Calculations on AuLaS2 in Pmma with GGA-PBEsol (remark: without LO-TO splitting) yield a highest optical phonon frequency at Γ of 339 cm⁻¹.
Calculations on BiBa4AsO8 in Cmmm with HSE (remark: without LO-TO splitting) yield a highest optical phonon frequency at Γ of 693 cm⁻¹.
With GGA-PBEsol, we obtain for RbSbF6 in R-3 (remark: without LO-TO splitting) a highest optical phonon frequency at Γ of 617 cm⁻¹.
Calculations on TlYSSe in P-6m2 (under uniaxial strain of -2.4% in the [0001] direction) with GGA-PBEsol (remark: without LO-TO splitting) yield a highest optical phonon frequency at Γ of 277 cm⁻¹.
Calculations on Ge2Sn4SiC in Amm2 (+1.6% uniaxial strain along [100], other dimensions held) with HSE (remark: without LO-TO splitting) yield a highest optical phonon frequency at Γ of 510 cm⁻¹.
With HSE06+D3(BJ), we obtain for Sn2HfS6 in R-3 (0.5 GPa) (remark: without LO-TO splitting) a highest optical phonon frequency at Γ of 345 cm⁻¹.
Calculations on HgMg4S5 in R3m with r²SCAN (remark: without LO-TO splitting) yield a highest optical phonon frequency at Γ of 406 cm⁻¹.
Calculations on AlCo3 in Fm-3m with optPBE-vdW (remark: without LO-TO splitting) yield a highest optical phonon frequency at Γ of 339 cm⁻¹.
With SevenNet-0 (machine-learned potential), we obtain for Pd5Mg in P-62m (remark: without LO-TO splitting) a highest optical phonon frequency at Γ of 206 cm⁻¹.
With GGA-PBEsol, we obtain for CrB-type ScSi (remark: without LO-TO splitting) a highest optical phonon frequency at Γ of 399 cm⁻¹.
With r²SCAN, we obtain for Cs3H2F in Immm (+1.5% biaxial strain in (001), no Poisson relaxation) (remark: without LO-TO splitting) a highest optical phonon frequency at Γ of 597 cm⁻¹.
With r²SCAN, we obtain for V3Ba2O9 in P21 ((001)-plane biaxial strain: +0.5%) (remark: without LO-TO splitting) a highest optical phonon frequency at Γ of 948 cm⁻¹.
With DFT-LDA, we obtain for SnCs2Cl2I2 in I4/mmm ((100)-plane biaxial strain: +0.8%) (remark: without LO-TO splitting) a highest optical phonon frequency at Γ of 124 cm⁻¹.
With HSE, we obtain for Sn2Ag2Ni in P-6m2 (cell parameters taken from NiCu2Sn2) (remark: without LO-TO splitting) a highest optical phonon frequency at Γ of 304 cm⁻¹.
Calculations on In5NiTi in P4/mmm with HSE12 (remark: without LO-TO splitting) yield a highest optical phonon frequency at Γ of 198 cm⁻¹.
Calculations on Al3Rh2Nb in P4/mmm with HSE (remark: without LO-TO splitting) yield a highest optical phonon frequency at Γ of 417 cm⁻¹.
With HSE, we obtain for CaZn3Au4 in P4/mmm (remark: without LO-TO splitting) a highest optical phonon frequency at Γ of 234 cm⁻¹.
Calculations on InSc2O in R-3m with r²SCAN (remark: without LO-TO splitting) yield a highest optical phonon frequency at Γ of 428 cm⁻¹.
Calculations on SiGe3O8 in C2/m with r²SCAN (remark: without LO-TO splitting) yield a highest optical phonon frequency at Γ of 880 cm⁻¹.
With SevenNet-l3i5 (machine-learned potential), we obtain for ZnSr2O3 in Immm (remark: without LO-TO splitting) a highest optical phonon frequency at Γ of 504 cm⁻¹.
Calculations on GaAl2Zn3Ir6 in Immm (+1.2% shear, axes [001] and [010]) with r²SCAN (remark: without LO-TO splitting) yield a highest optical phonon frequency at Γ of 335 cm⁻¹.
Calculations on Au3CuAg4P4 in I-42m with GGA-PBEsol (remark: without LO-TO splitting) yield a highest optical phonon frequency at Γ of 317 cm⁻¹.
With GGA-PBEsol, we obtain for CaZr2TeO8 in Cmmm (+3% biaxial strain in the (001) plane, other dimensions held) (remark: without LO-TO splitting) a highest optical phonon frequency at Γ of 700 cm⁻¹.
Calculations on β-Sn in I41/amd (-1% uniaxial strain along [001]) with HSE (remark: without LO-TO splitting) yield a highest optical phonon frequency at Γ of 127 cm⁻¹. As measured, unstrained Sn (beta-Sn, body-centred tetragonal, I41/amd) has a highest zone-centre phonon of 125.1 cm⁻¹ (300 K, Raman scattering).